HfSe8Sn2Zr, ultrathin sheet / DFT-PBEsol / unit cell dimension a: 7.476 Å / cell length b: 13.26 Å / average distance from each atom to its closest neighbor: 2.675 Å / thickness between the outermost atoms: 3.177 Å / shortest Hf–X distance (X in the first shell): 2.656 Å / longest Hf bond length in the first coordination shell: 2.696 Å
NbS4W (space group P-6m2) / SCAN / near-Fermi-level density of states (DOS, window half-width ≈ 0.2 eV): 0.404 states/eV per atom
K2SnBr6 (space group P21/c) / DFT-PBE / formation energy from the elements: -1.29 eV atom⁻¹; vs lab value: formation enthalpy = -1214 kJ/mol (at 298 K, by solution calorimetry)
ClINi (space group R3m), external pressure of 2 GPa / PBE+D3(BJ) / wavenumber of the lowest-lying optical phonon at the Brillouin zone centre (negative if imaginary): 116.0 cm⁻¹